Crystal	Symmetry	Case	Method	Remark	Static dielectric constant	experiment
magnesium silicon nitride (MgSiN₂)	Cm	-	r²SCAN	-	8.3	MgSiN2 (Pna21): static permittivity 10 (powder)
BrClH₂O₂Rb₄	Pm	-	GGA-PBEsol	-	7.0	-
GeO2	Ima2	-2% uniaxial strain along [100]	GGA-PBEsol	-	4.4	unstrained GeO2 (P42/mnm): static permittivity 14.5 (single crystal, in the basal plane, infrared reflectance)
As₂Na₂Th	P3̄m1	-	r²SCAN	-	19.9	-
WN2	P-6m2	+2.4% biaxial strain in the (10-10) plane, other dimensions held	r²SCAN	-	14.1	-
GeLi₂SSe₃Sn	Cm	-	r²SCAN	-	23.5	-
Mg₂O₃Zn	Cc	+1.2% biaxial strain in the (001) plane	GGA-PBEsol	-	7.1	-
wurtzite zinc selenide	P6₃mc	-3% biaxial strain in the (10-10) plane	PBEsol+D3(BJ)	-	9.4	unstrained ZnSe (zincblende, F-43m): static permittivity 9.2
B₄GaN₃P₂	Imm2	-	GGA-PBEsol	doubtful	11.3	-
Be4Se3O	P-43m	-2% uniaxial strain along [110]	N12	-	8.2	-
AlBrCuGaS₃	Cm	+4.5% shear strain between [001] and [010]	r²SCAN	-	7.6	-
Ga₂HgSeTe₃	P1	-	GGA-PBEsol	doubtful	15.4	-